With DFT-PBE, we obtain for Al$_3$Ag in C2/m a volume of 16.8 Å^3/atom.

With GFN1-xTB (tight binding), we obtain for ordered Si$_{0.5}$Ge$_{0.5}$C$_7$ in Imm2 a volume of 7.1 Å^3/atom.

Calculations on WSSe in P3m1 with PBE+D3(BJ) yield a volume of 18.6 Å^3/atom.

With DFT-PBEsol, we obtain for Mg2Y4Ge3Sb in Amm2 a volume of 22.6 Å^3/atom.

Calculations on K2NiF4-type CrSr$_2$O$_4$ with SevenNet-l3i5 (machine-learned potential) yield a volume of 13.4 Å^3/atom. In experiments on CrSr2O4 (Pna21), the volume is 14.80 Å³/atom (diffraction).

With DFT-PBEsol, we obtain for ordered HgSe$_{0.25}$S$_{0.75}$ in P-43m a volume of 26.3 Å^3/atom.

Calculations on MoWS$_3$Se in Cm with PBE+D3(BJ) yield a volume of 17.9 Å^3/atom.

Calculations on SiGe$_5$C$_6$ in P31m with DFT-PBEsol yield a volume of 11.6 Å^3/atom.

With DFT-PBEsol, we obtain for Al$_2$B$_3$P$_5$ in Cm a volume of 14.7 Å^3/atom.

Calculations on gallium trichloride (GaCl$_3$) in C2/m with PBE+D3(BJ) yield a volume of 23.3 Å^3/atom.

Calculations on Pd$_8$Ba$_4$P$_3$NSb$_4$ in I4mm with PET-OMat-S (machine-learned potential) (remark: doubtful: it relaxed to a cell whose proportions differ from the given one's by over 8%) yield a volume of 23.2 Å^3/atom.

With LDA+U, we obtain for HfZr2TiO8 in Pmm2 a volume of 10.4 Å^3/atom.

Calculations on BiRuO3 in R3c with DFT-PBEsol yield a volume of 11.8 Å^3/atom.

With DFT-PBE, we obtain for Ir$_6$YLuB$_3$C in P-6m2 a volume of 13.4 Å^3/atom.

With DFT (r2SCAN), we obtain for PbTi$_3$ in P6$_3$/mmc a volume of 18.4 Å^3/atom.

With PBE+D3(BJ), we obtain for In2SeS in R3m a volume of 27.8 Å^3/atom.

Calculations on K8SnSi3O12 in Pm with DFT-PBEsol yield a volume of 14.9 Å^3/atom.

With r2SCAN+rVV10, we obtain for SnPtS2Se2 in P2/m a volume of 22.7 Å^3/atom.

With MACE-MPA-0 (machine-learned potential), we obtain for Sn2ZrTiO6 in I4mm (remark: doubtful: it relaxed to a cell whose proportions differ from the given one's by over 8%) a volume of 15.2 Å^3/atom.

With DFT-PBEsol, we obtain for CdRh$_2$La$_2$ in P4/mbm a volume of 22.4 Å^3/atom.

Calculations on FeB-type titanium monosilicide with DFT (r2SCAN) yield a volume of 14.7 Å^3/atom.

Calculations on AuGaPAs in R3m with DFT-PBE yield a volume of 22.6 Å^3/atom.

With SevenNet-l3i5 (machine-learned potential), we obtain for ordered Sn$_{0.5}$Si$_{0.5}$O$_2$ in C222$_1$ a volume of 17.5 Å^3/atom.

With PET-OMAD-S (machine-learned potential), we obtain for Mo2WO9 in P-3m1 a volume of 13.7 Å^3/atom.